AlMo$_{4}$C$_{3}$ (P6$_{3}$/mmc, hexagonal) / r²SCAN / average DOS within approximately ±0.4 eV of the Fermi level 0.616 states/eV per atom
MgCaF$_{4}$ (P4/mmm, tetragonal) / GGA-PBE (remark: doubtful: the cell is unstable against strain in DFT) / elastic modulus C$_{11}$ 142.1 GPa / elastic modulus C$_{12}$ 92.40 GPa / elastic modulus C$_{13}$ 37.44 GPa / elastic modulus C$_{33}$ 199.6 GPa / elastic modulus C$_{44}$ -18.23 GPa
AlZnAg$_{6}$ (P4/mmm, tetragonal) / PET-OMAD-S (machine-learned potential) / elastic modulus C$_{44}$ 48.43 GPa
L12 Al$_{3}$Y / GGA-PBEsol / average DOS within approximately ±0.2 eV of the Fermi level 0.308 states/eV per atom
VRuO3 (R32) / GGA-PBEsol / average volume per atom 9.7 Å^3/atom
ZrHfN$_{2}$ (P4/mmm, tetragonal), biaxially strained by -3% in the (001) plane / PET-MAD-S 1.6 (machine-learned potential) (remark: without LO-TO splitting) / maximum zone-center phonon frequency (no LO-TO splitting) 572 cm-1
Sc$_{2}$Ge$_{2}$Te$_{5}$ (P$\bar{3}$m1, trigonal) / LDA / ΔE$_{f}$ -0.69 eV atom⁻¹
VTaS$_{5}$ (I4mm, tetragonal) / GGA-PBE / average DOS within approximately ±0.2 eV of the Fermi level 0.595 states/eV per atom
Cd$_{2}$Ag$_{3}$Zr$_{3}$ (Pmm2, orthorhombic) / PET-OMat-S (machine-learned potential) / average volume per atom 20.7 Å^3/atom
Mo2SeTe3 (P3m1) / rev-vdW-DF2 / Hill shear modulus 28.19 GPa / Hill Young's modulus E$_{H}$ 68.95 GPa / elastic modulus C$_{11}$ 132.0 GPa / elastic modulus C$_{12}$ 34.85 GPa / elastic modulus C$_{13}$ 12.19 GPa
InSe (Pnnm, orthorhombic), constrained to the InS lattice / PBEsol+D3 (remark: doubtful: the gap is so narrow that the bands may be crossed or inverted) / theoretical minimum direct band gap 0.992 eV [expt.: unstrained InSe (hexagonal layered): smallest direct gap = 1.4 eV]
Tl$_{3}$AsSe$_{3}$ (R3m, rhombohedral), (10$\bar{1}$0)-plane biaxial strain: +2%, cell clamped out of plane / GGA-PBE (remark: doubtful) / average ε$_{∞}$ 9.523 / n$_{∞}$ (orientational average) 3.086 [expt.: unstrained Tl3AsSe3 (R3m): refractive index = 3.15 (single crystal, at 3390 nm, light polarisation listed as perpendicular, [100] acoustic wave)]
Hf$_{2}$Zr$_{3}$O$_{10}$ (C2/m, monoclinic) / mBJ (remark: doubtful) / directional harmonic mean hole mass ⟨1/m$_{h}$*⟩⁻¹ 0.766 m₀
InAl$_{2}$Ga$_{3}$N$_{6}$ (P31m, trigonal) / GGA-PBEsol / directional harmonic mean hole mass ⟨1/m$_{h}$*⟩⁻¹ 0.495 m₀ / Hill shear modulus 100.2 GPa / Hill Young's modulus E$_{H}$ 254.2 GPa / elastic modulus C$_{11}$ 329.4 GPa / elastic modulus C$_{12}$ 125.4 GPa
SnSiO$_{4}$ (I4$_{1}$md, tetragonal), biaxially strained by -2.4% in the (001) plane / HSE06@PBE / theoretical minimum direct band gap 4.616 eV
Sn$_{3}$CdS$_{4}$ (R$\bar{3}$m, rhombohedral) / r²SCAN / average volume per atom 23.4 Å^3/atom
Sn$_{2}$Ag$_{3}$Ni$_{2}$ (Pnma, orthorhombic) / GGA-PBE / theoretical band gap on the k-point mesh, which may exceed the true gap (0 if below 0.1 eV) 0.00 eV
α-quartz SiO2 (P3121), +2.25% biaxial strain in the (0001) plane, other dimensions held / Tersoff (force field) / wavenumber of the lowest-lying optical phonon at the Brillouin zone centre (negative if imaginary) 134.2 cm-1
Ga$_{2}$YLaO$_{6}$ (P4/mmm, tetragonal), pressurized to 3 GPa / GGA-PBE / electron effective mass m* 0.57 m₀
TiO$_{2}$ (Pnma, orthorhombic) / GGA-PBE / average volume per atom 17.0 Å^3/atom [expt.: TiO2 (P42/mnm): volume = 10.41 Å³/atom (diffraction)]
Ag$_{4}$FCl$_{3}$ (P4/mmm, tetragonal) / PBE+D3(BJ) / directional harmonic mean hole mass ⟨1/m$_{h}$*⟩⁻¹ 0.675 m₀
NiZr$_{3}$Si$_{3}$ (C2/m, monoclinic) / GGA-PBE / ΔE$_{f}$ -0.94 eV atom⁻¹
VHf$_{2}$CN$_{2}$ (Imm2, orthorhombic), biaxially strained by -3% in the (010) plane / rSCAN (remark: not the ground state; doubtful) / average DOS within approximately ±0.2 eV of the Fermi level 0.467 states/eV per atom
CrTa$_{3}$Hf$_{2}$C$_{6}$ (Cm, monoclinic) / RPBE (remark: doubtful: it includes the strain energy of another functional's geometry) / ΔE$_{f}$ -0.60 eV atom⁻¹